First-principles data

Task: estimate the GGA-PBEsol result for CsTaCl6 (C2/m) (remark: doubtful).
Answer: hole effective mass (harmonic mean over directions) 3.960 m0

Q: What does GGA-PBEsol give for NpP (P6<sub>3</sub>/mmc, no. 194)?
A: The total magnetic moment per atom is 1.8 μB/atom.

In experiments on Ga2O3 (β, C2/m), the electron mass is 0.28 m_e.
Task: estimate the r²SCAN result for CaIrO3-type Ga2O3 (Cmcm).
Answer: electron effective mass m* 0.22 m0

Q: What does PET-MAD-S 1.6 (machine-learned potential) give for ordered Hf<sub>0.25</sub>Ti<sub>0.25</sub>Zr<sub>0.5</sub>TaGe (P4mm, no. 99) (+1% uniaxial strain along [100])?
A: The mean atomic volume is 18 A^3/atom.

Q: What does r²SCAN give for FePtNi4 (Cmmm) (+4.5% biaxial strain in the (100) plane)?
A: The a is 3.422 Å, the lattice constant b is 11.15 Å, the lattice parameter c is 3.796 Å, the mass per unit volume is 11.14 g/cm3, the mean nearest-neighbour (NN) spacing is 2.489 Å and the minimum distance from Ni to its nearest neighbors is 2.409 Å.

In experiments on KO2Cl (Cmcm), the volume is 18.07 Å³/atom (293 K, diffraction).
Task: estimate the SevenNet-0 (machine-learned potential) result for KO<sub>2</sub>Cl (Cmcm, no. 63).
Answer: mean atomic volume 19 A^3/atom

Task: estimate the WC result for ZrCoNiZn (F222, no. 22).
Answer: D(E) averaged from about 0.2 eV below to about 0.2 eV above E<sub>F</sub> 0.673 states/eV per atom and average Fermi velocity 3.157 10⁵ m/s

Task: estimate the LDA+U result for Cs<sub>2</sub>NiF<sub>5</sub> (P4/mmm, no. 123).
Answer: mean atomic volume 19 A^3/atom

Task: estimate the PET-OMat-S (machine-learned potential) result for Co4Ni3Ga (I4/mmm) (+1% biaxial strain in the (001) plane).
Answer: mean atomic volume 11 A^3/atom

Q: What does GGA-PBEsol give for Ni<sub>3</sub>Cu<sub>5</sub> (P4mm, no. 99)?
A: The mean atomic volume is 11 A^3/atom.

Task: estimate the r²SCAN result for TaNi7 (P-6m2).
Answer: c<sub>44</sub> 68.97 GPa, polycrystalline Poisson's ratio ν (Hill average) 0.337, polycrystalline P-wave velocity 5.628 km s⁻¹, polycrystalline transverse sound velocity 2.792 km s⁻¹ and Debye temperature from elastic constants 416.5 K

Q: What does MS-B86bl give for PbHgSSe (P3m1, no. 156)?
A: The electron effective mass m* is 0.16 m0.